Compound & Symmetry & Case & lab value & Method & Cell volume per atom [Å3/atom] \\
\hline
SnSrLi$_2$ & P6$_3$mc, No. 186 & - & - & HSE & 27.4 \\
FeMn$_3$P$_4$ & R3, No. 146 & - & - & GGA-PBE & 11.4 \\
Al$_2$Np & Fd-3m, No. 227 & - & - & r²SCAN & 20.2 \\
Cu2TiF8 & P-1 & - & - & r2SCAN+U & 12.9 \\
TlDy$_2$ & P6$_3$/mmc, No. 194 & - & volume = 26.98 Å³/atom (diffraction) & GGA-PBE & 28.4 \\
Pb3WO6 & Cmc21 & - & - & GGA-PBE & 20.6 \\
YbCrO3 & Pnma & - & - & r2SCAN+U & 10.7 \\
Zr$_3$CuS$_6$ & P-31m, No. 162 & non-spin-polarized & - & r2SCAN+rVV10 & 19.9 \\
MoLa$_2$O$_6$ & P-3, No. 147 & - & MoLa2O6 (I-42m): volume = 14.85 Å³/atom (diffraction) & r²SCAN & 12.6 \\
PtCs$_2$ & P6$_3$/mmc, No. 194 & - & - & PBE0 & 39.6 \\
RbBa2IO6 & Fm-3m & - & - & r²SCAN & 17.1 \\
CsCl-type PdZr & - & - & - & GGA-PBE & 18.8 \\
SnBrCl & P63mc & - & - & optB86b-vdW & 29.2 \\
As$_3$PTeS$_4$ & P-1, No. 2 & - & - & r2SCAN+rVV10 & 26.6 \\
La$_4$I$_9$Br$_3$ & P1, No. 1 & - & - & r2SCAN+rVV10 & 37.3 \\
NbTa$_4$Si$_2$B & Ima2, No. 46 & - & - & GGA-PBE & 15.1 \\
Y3PS3 & Pm-3m & - & - & r²SCAN & 24.4 \\
Yb$_2$BO$_3$F & Amm2, No. 38 & - & - & r²SCAN & 13.0 \\
AlCoFe & P-3m1, No. 164 & - & - & r²SCAN & 11.4 \\
Sn$_2$InK & I-42d, No. 122 & - & - & r²SCAN & 32.6 \\
Cr$_5$Lu$_7$O$_{18}$ & P2$_1$/m, No. 11 & - & - & r2SCAN+U & 11.0 \\
Dy$_2$O$_2$IBr & Pmma, No. 51 & - & - & GGA-PBE & 25.8 \\
ZnAg$_2$Zr & Fm-3m, No. 225 & - & - & GGA-PBE & 18.1 \\
KBe$_2$BO$_3$F$_2$ & R-3c, No. 167 & - & volume = 11.75 Å³/atom (291 K, diffraction) & r²SCAN & 11.6 \\
PdRb$_2$I$_2$Br$_4$ & I4/mmm, No. 139 & - & volume = 35.45 Å³/atom (diffraction) & GGA-PBE & 36.4 \\
Pt$_3$Zn$_2$O$_8$ & C2/m, No. 12 & non-spin-polarized & - & r²SCAN & 11.6 \\
Ca5Pb3 & P63/mcm & - & - & GGA-PBE & 33.7 \\
NaAuHfF6 & P-6 & - & - & r²SCAN & 12.0 \\
VIn$_3$F$_6$ & P1, No. 1 & - & - & r2SCAN+U & 18.0 \\
HgBaO$_2$ & P6$_3$/mmc, No. 194 & - & HgBaO2 (P6322): volume = 20.59 Å³/atom (diffraction) & r²SCAN & 23.1 \\
ZnCo$_2$Zr & Fm-3m, No. 225 & - & - & r²SCAN & 13.9 \\
CuAg$_3$F$_6$ & P2$_1$/c, No. 14 & - & - & r2SCAN+rVV10 & 13.1 \\